DFT results

| Compound | Space group | lab value | Method | Atomic volume [Å³/atom] |
|---|---|---|---|---|
| Hf2TcAl | P4/mmm | - | r2SCAN | 17.9 |
| ErRhIn | P-62m | volume 20.55 Å³/atom (diffraction) | r2SCAN | 20.6 |
| DyPd8P2 | C2/m | - | r2SCAN | 15.9 |
| BaPtO3 | Pm-3m | - | r2SCAN | 13.5 |
| TaNiOs | P2_1/m | - | r2SCAN | 14.3 |
| Ga2S3 | Imm2 | Ga2S3 (Cc): volume 21.34 Å³/atom (294 K, diffraction) | HSE06 | 22.3 |
| ZrPd | Cmcm | - | revTPSS | 18.6 |
| NbO2 | P2_1/c | NbO2 (I41/a): volume 11.68 Å³/atom (diffraction) | r2SCAN+rVV10 | 11.6 |
| CoPd2 | Immm | - | r2SCAN | 13.9 |
| Ba3CoO5 | I4/mcm | - | r2SCAN | 17.2 |
| Pd13Se2 | P-1 | - | r2SCAN | 15.4 |
| WTeSe | P-3m1 | - | r2SCAN+D4 | 23.3 |
| Rb7O2Br3 | I4/mmm | - | r2SCAN+rVV10 | 33.8 |
| Sc2Bi | P4/nmm | - | r2SCAN+rVV10 | 24.3 |
| Mn6FeRh | P4/mmm | - | r2SCAN | 13.6 |
| MgHgSi2As4 | I-4 | - | r2SCANh | 23.5 |